Y3CdAl3Ge2 (P-62m); DFT (PBEsol); elastic constant C$_{33}$ 143.6 GPa; elastic constant C$_{44}$ 59.12 GPa; Poisson's ratio (Hill) 0.282; longitudinal wave velocity of the polycrystalline aggregate 5.040 km/s; S-wave velocity of the polycrystalline material 2.776 km/s; Debye temperature from elastic constants 337.2 K
Cd2Fe3Si (R-3m); SevenNet-0 (machine-learned potential); frequency of the lowest Γ-point optical mode (negative values denote imaginary frequencies) 94.35 cm⁻¹
SrCa2PbTe2Se2 (P2/m); r2SCAN meta-GGA; direction-averaged optical dielectric constant 6.698; zero-frequency electronic refractive index (directional average) 2.588
LuHfSbO6 (P312), on the lattice of LaHfSbO6; r2SCAN meta-GGA; frequency of the lowest Γ-point optical mode (negative values denote imaginary frequencies) 73.24 cm⁻¹; direction-averaged optical dielectric constant 3.872; zero-frequency electronic refractive index (directional average) 1.968; birefringence Δn (n$_e$ − n$_o$) -0.144
Ca$_2$Mn$_4$PbGe$_3$ (Amm2); r2SCAN meta-GGA (remark: doubtful); E$_{form}$ -0.36 eV per atom
Ba$_2$IrAuN (P4/mmm); WC; electronic DOS in a window of about ±0.2 eV centered on the Fermi energy 0.402 states/eV per atom
Ni$_2$AuAg (Fm$\bar{3}$m), on the lattice of Ni2AuSn; DFT (PBEsol) (remark: without LO-TO splitting); highest phonon wavenumber at q = 0 (without LO–TO splitting) 195 cm⁻¹
TaB (Cmcm), +1.5% uniaxial strain along [001]; DFT (PBEsol) (remark: without LO-TO splitting); highest phonon wavenumber at q = 0 (without LO–TO splitting) 588 cm⁻¹
MgZn$_2$O$_3$ (P$\bar{3}$m1); DFT (PBEsol); atomic volume 9.6 Å³ per atom
Ca$_3$BiBrCl$_2$ (P4/mmm); rVV10; electron effective mass m* 0.40 m₀
Mg$_5$Ag$_3$ (Cmmm); r2SCAN+SOC (remark: doubtful: it includes the strain energy of another functional's geometry); E$_{form}$ -0.16 eV per atom
PtTe2 (P-3m1), -1% uniaxial strain along [11-20]; r2SCAN-L; atomic volume 26.5 Å³ per atom [experiment: unstrained PtTe2 (P-3m1): volume = 24.43 Å³/atom (diffraction)]
MnPd$_2$PtO$_6$ (Cmmm); HSE06 hybrid DFT; maximum site-projected spin moment 4.447 μB
CdAlSbSe (R3m), -2.4% biaxial strain in the (0001) plane; HSE06 hybrid DFT; calculated E$_{gap}$ 1.15 eV
MgHfF6 (C2/m); r2SCAN meta-GGA (remark: doubtful: the cell's symmetry or starting geometry may have kept it from a lower structure); static dielectric constant 5.2
ZrSn2S6 (R-3); rVV10 (remark: without LO-TO splitting); highest phonon wavenumber at q = 0 (without LO–TO splitting) 306 cm⁻¹
Cs2Y2CaMgSe6 (Amm2); r2SCAN meta-GGA; density ρ 4.071 g/cm³; average nearest-neighbor distance 2.852 angstrom; lattice parameter a 11.44 angstrom; cell length b 4.333 angstrom; unit-cell edge length c 16.16 angstrom; ⟨d⟩ from the Ca site to its 4 NNs 2.732 angstrom
InAl$_2$N$_3$ (I$\bar{4}$m2), +1.5% uniaxial strain along [110]; DD-r2SCANH; calculated lowest direct bandgap 3.386 eV
YAlB (Cmcm); HSE06 hybrid DFT; Debye temperature from elastic constants 463.3 K
Mn$_2$InGa (P4/mmm); r2SCAN meta-GGA; magnetic moment per atom 1.80 Bohr magnetons per atom
TiNbGa2As2 (P4mm); BEEF-vdW; E$_{form}$ -0.41 eV per atom
alpha-strontium metasilicate; DFT (PBEsol); frequency of the lowest Γ-point optical mode (negative values denote imaginary frequencies) 85.62 cm⁻¹; direction-averaged optical dielectric constant 2.815; zero-frequency electronic refractive index (directional average) 1.678 [experiment: refractive index = 1.634 (at 656 nm, greatest principal value, immersion method)]
Mn$_2$OsC$_6$As$_6$ (P$\bar{3}$1m); HSE06 hybrid DFT; magnetic moment per atom 0.67 Bohr magnetons per atom
Zr$_3$HfCu$_2$ (P4/mmm); DFT (PBEsol) (remark: without LO-TO splitting); highest phonon wavenumber at q = 0 (without LO–TO splitting) 187 cm⁻¹